crystal; symmetry; case; functional; remark; result; lab value
VMoP2; P-3m1, trigonal; -; DFT-r2SCAN; -; "basal-plane ρλ 18.27 10⁻¹⁶ Ω m²; out-of-plane (c-axis) ρλ product 10.35 10⁻¹⁶ Ω m²"; -
In2Ga3As2Sb3; R3m, rhombohedral; +0.5% (10-10) biaxial strain; DFT-r2SCAN; without LO-TO splitting; highest optical phonon frequency at Γ 248 cm-1; -
15R-ZnS; R3m, rhombohedral; -0.8% (0001) biaxial strain; Stillinger-Weber (force field); -; volume 20 Å³/atom; unstrained ZnS (15-layer polytype, R3m): volume 19.85 Å³/atom (diffraction)
BiNbO4; Cmc21, orthorhombic; +2% (001) biaxial strain; DFT-r2SCAN; -; "unit-cell edge length a 3.993 Å; lattice constant b 15.40 Å; cell length c 5.568 Å; ρ 7.095 g/cm3; avg. NN distance r_NN 2.024 Å; shortest center-to-vertex distance in the Bi coordination polyhedron 2.256 Å"; unstrained BiNbO4 (phase not stated): density 7.297 g/cm³ (from XRD lattice parameters)
Pb3GeO6; R-3, rhombohedral; keeping the Pb3SnO6 lattice; DFT-PBEsol; without LO-TO splitting; highest optical phonon frequency at Γ 535 cm-1; -
SrB2SiO6; R-3; -; DFT-HSE06; -; minimum optical phonon frequency ω_min at the Γ point (imaginary modes negative) 136.3 cm-1; -
Ba4AuGa; P4/mmm, tetragonal; -; MACE-MPA-0 (machine-learned potential); -; bulk modulus K 16 GPa; -
Ir2B3; P63/mmc, hexagonal; -; DFT-PBEsol; -; "elastic stiffness coefficient c33 823.6 GPa; elastic stiffness coefficient c44 130.4 GPa; polycrystalline Poisson's ratio ν (Hill average) 0.331; polycrystalline P-wave velocity 5.832 km/s; transverse sound velocity v_t of the polycrystalline aggregate 2.933 km/s; Debye temperature (elastic) 453.4 K"; -
Mo6B3C; Amm2, orthorhombic; under biaxial strain of -1.5% in the (001) plane, other dimensions fixed; OFR2; -; theoretical E_gap 0.0 eV; -
Ta8Cu; I4/mmm, tetragonal; -; DFT-r2SCAN; -; volume 17 Å³/atom; -
Ag4LaY; F-43m, cubic; -; PET-OMAD-S (machine-learned potential); -; volume 21 Å³/atom; -
paramontroseite VO2; -; -1% (001) biaxial strain; DFT-PBEsol; -; theoretical E_gap 0.0 eV; unstrained VO2 (phase not stated): band gap 0.6 eV (approximate value)